DFT results

monoclinic Y4S5O in Cm was studied in PBE, where its calculated density equals 3.993 g/cc, its mean distance to the closest neighbouring atom equals 2.538 Å, its lattice parameter a equals 16.62 Å, its cell parameter along the b axis equals 3.983 Å, its cell parameter along the c axis equals 7.309 Å and its conventional-cell β equals 113.9 degrees.
cubic RhIrAl2 in Fm-3m was studied in PBE, where its calculated density equals 10.63 g/cc, its mean distance to the closest neighbouring atom equals 2.607 Å, its lattice parameter a equals 6.019 Å and its ⟨d⟩ from the Rh site to its 8 NNs equals 2.607 Å.
Fe2Pt3Pd3 in P4mm was studied in PBEsol, where its calculated density equals 14.90 g/cc, its mean distance to the closest neighbouring atom equals 2.708 Å, its lattice parameter a equals 3.840 Å, its cell parameter along the c axis equals 7.679 Å and its ⟨d⟩ from the Pd site to its 12 NNs equals 2.712 Å.
orthorhombic CuCoAl in Pmmm was studied in PBEsol, where its calculated density equals 6.030 g/cc, its mean distance to the closest neighbouring atom equals 2.369 Å, its lattice parameter a equals 2.640 Å, its cell parameter along the b axis equals 3.908 Å, its cell parameter along the c axis equals 3.989 Å and its ⟨d⟩ from the Co site to its 10 NNs equals 2.428 Å.
Within PBE, hexagonal AuAgPd2In2 in P-6m2 is found to have a calculated density of 11.33 g/cc, a mean distance to the closest neighbouring atom of 2.755 Å, a lattice parameter a of 4.665 Å, a cell parameter along the c axis of 5.810 Å and a ⟨d⟩ from the Pd site to its 14 NNs of 3.038 Å.
trigonal Ag2AuSn in P3m1 was studied in r²SCAN, where its calculated density equals 11.25 g/cc, its mean distance to the closest neighbouring atom equals 2.889 Å, its lattice parameter a equals 3.108 Å, its cell parameter along the c axis equals 9.374 Å and its ⟨d⟩ from the Au site to its 12 NNs equals 3.017 Å.
Within PBEsol, Sr2BiNbO6 in Pmm2 is found to have a calculated density of 5.718 g/cc, a mean distance to the closest neighbouring atom of 2.084 Å, a lattice parameter a of 3.977 Å, a cell parameter along the b axis of 7.820 Å, a cell parameter along the c axis of 5.351 Å and a ⟨d⟩ from the Sr site to its 8 NNs of 2.758 Å.
Within r²SCAN, rhombohedral BaAl2SnO6 in R32 is found to have a calculated density of 6.104 g/cc, a mean distance to the closest neighbouring atom of 1.993 Å, a lattice parameter a of 5.342 Å, a cell parameter along the c axis of 13.41 Å and a ⟨d⟩ from the Ba site to its 3 NNs of 2.497 Å.
trigonal Ta2VCN2 in P3m1 was studied in PBEsol, where its calculated density equals 12.33 g/cc, its mean distance to the closest neighbouring atom equals 2.158 Å, its lattice parameter a equals 2.904 Å, its cell parameter along the c axis equals 8.349 Å and its ⟨d⟩ from the V site to its 6 NNs equals 2.125 Å.
tetragonal GeWO5 in I4mm was studied in PBE, where its calculated density equals 4.823 g/cc, its mean distance to the closest neighbouring atom equals 1.823 Å, its lattice parameter a equals 5.104 Å, its cell parameter along the c axis equals 8.895 Å and its ⟨d⟩ from the Ge site to its 5 NNs equals 1.829 Å.
hexagonal WAl5 in P6322 was studied in r²SCAN, where its calculated density equals 5.854 g/cc, its mean distance to the closest neighbouring atom equals 2.735 Å, its lattice parameter a equals 4.865 Å, its cell parameter along the c axis equals 8.823 Å and its ⟨d⟩ from the W site to its 12 NNs equals 2.770 Å. When WAl5 (δ, hexagonal MoAl5-type) is measured, the density is 5.71 g/cm³ (X-ray).
rhombohedral CoPSe3 in R-3 was studied in r²SCAN+rVV10, where its calculated density equals 5.403 g/cc, its mean distance to the closest neighbouring atom equals 2.326 Å, its lattice parameter a equals 6.164 Å, its cell parameter along the c axis equals 18.32 Å and its ⟨d⟩ from the Co site to its 6 NNs equals 2.397 Å.
wurtzite cadmium(II) telluride was studied in PBEsol, where its calculated density equals 5.814 g/cc, its mean distance to the closest neighbouring atom equals 2.812 Å, its lattice parameter a equals 4.587 Å, its cell parameter along the c axis equals 7.524 Å and its ⟨d⟩ from the Te site to its 4 NNs equals 2.813 Å. In the lab, CdTe (P63mc) shows a density of 5.9 g/cm³ (wurtzite, 300 K) and a = 4.57, c = 7.47 Å.
Within PBEsol, monoclinic CoPt3Ge2Si2 in Pm is found to have a calculated density of 11.99 g/cc, a mean distance to the closest neighbouring atom of 2.397 Å, a lattice parameter a of 5.512 Å, a cell parameter along the b axis of 3.552 Å, a cell parameter along the c axis of 5.979 Å and a conventional-cell β of 90.63 degrees.
Within PBEsol, cubic palladium in Fm-3m is found to have a calculated density of 12.10 g/cc, a mean distance to the closest neighbouring atom of 2.743 Å, a lattice parameter a of 3.880 Å and a ⟨d⟩ from the Pd site to its 12 NNs of 2.743 Å. Experiment gives it a density of 12 g/cm³ (near STP) and a = 3.9 Å (photographic X-ray diffraction).
Within r²SCAN, hexagonal molybdenum monophosphide in P63/mmc is found to have a calculated density of 7.287 g/cc, a mean distance to the closest neighbouring atom of 2.457 Å, a lattice parameter a of 3.231 Å, a cell parameter along the c axis of 6.398 Å and a ⟨d⟩ from the P site to its 6 NNs of 2.457 Å. As measured, MoP (hexagonal, P-6m2) has a density of 7.34 g/cm³ (298 K).
orthorhombic Hf2TiCN2 in Imm2 was studied in PBE, where its calculated density equals 10.87 g/cc, its mean distance to the closest neighbouring atom equals 2.216 Å, its lattice parameter a equals 3.173 Å, its cell parameter along the b axis equals 4.504 Å, its cell parameter along the c axis equals 9.513 Å and its ⟨d⟩ from the Ti site to its 6 NNs equals 2.233 Å.
trigonal W2Ta2Se3Te5 in P3m1 was studied in rev-vdW-DF2, where its calculated density equals 9.125 g/cc, its mean distance to the closest neighbouring atom equals 2.675 Å, its lattice parameter a equals 3.519 Å, its cell parameter along the c axis equals 27.23 Å and its ⟨d⟩ from the Ta site to its 6 NNs equals 2.698 Å.
cotunnite strontium difluoride was studied in PBE, where its calculated density equals 4.517 g/cc, its mean distance to the closest neighbouring atom equals 2.489 Å, its lattice parameter a equals 6.383 Å, its cell parameter along the b axis equals 3.853 Å, its cell parameter along the c axis equals 7.511 Å and its shortest distance between strontium and a neighbouring atom equals 2.470 Å. Measurements on SrF2 (Fm-3m) find a density of 4.24 g/cm³ (theoretical full density).
Within PBEsol, monoclinic NaMgHBr2 in P2/m is found to have a calculated density of 3.326 g/cc, a mean distance to the closest neighbouring atom of 2.467 Å, a lattice parameter a of 3.710 Å, a cell parameter along the b axis of 3.762 Å, a cell parameter along the c axis of 7.444 Å and a conventional-cell β of 90.17 degrees.
Within PBEsol, monoclinic Cr3MnAs4 in P2/m is found to have a calculated density of 6.984 g/cc, a mean distance to the closest neighbouring atom of 2.474 Å, a lattice parameter a of 5.457 Å, a cell parameter along the b axis of 3.579 Å, a cell parameter along the c axis of 6.216 Å and a conventional-cell β of 90.03 degrees.
Within LDA, monoclinic K2Ge2Se5 in C2/c is found to have a calculated density of 4.270 g/cc, a mean distance to the closest neighbouring atom of 2.530 Å, a lattice parameter a of 10.87 Å, a cell parameter along the b axis of 8.524 Å, a cell parameter along the c axis of 10.87 Å and a conventional-cell β of 107.2 degrees. Experimentally, K2Ge2Se5 (monoclinic, first modification) has a density of 3.59 g/cm³ (directly measured density).
trigonal zirconium disulphide in P-3m1 was studied in PBE+D3(BJ), where its calculated density equals 3.948 g/cc, its mean distance to the closest neighbouring atom equals 2.557 Å, its lattice parameter a equals 3.633 Å, its cell parameter along the c axis equals 5.716 Å and its ⟨d⟩ from the Zr site to its 6 NNs equals 2.557 Å. In the lab, ZrS2 (P-3m1) shows a density of 3.87 g/cm³ (C6 (CdI2 type), 298 K) and a = 3.68, c = 5.85 Å (CdI2 type).
HfZr2TiN4 in Imma (Imma order with 62% unlike pairs) was studied in PBE, where its calculated density equals 8.400 g/cc, its mean distance to the closest neighbouring atom equals 2.243 Å, its lattice parameter a equals 6.378 Å, its cell parameter along the b axis equals 9.026 Å and its cell parameter along the c axis equals 6.385 Å.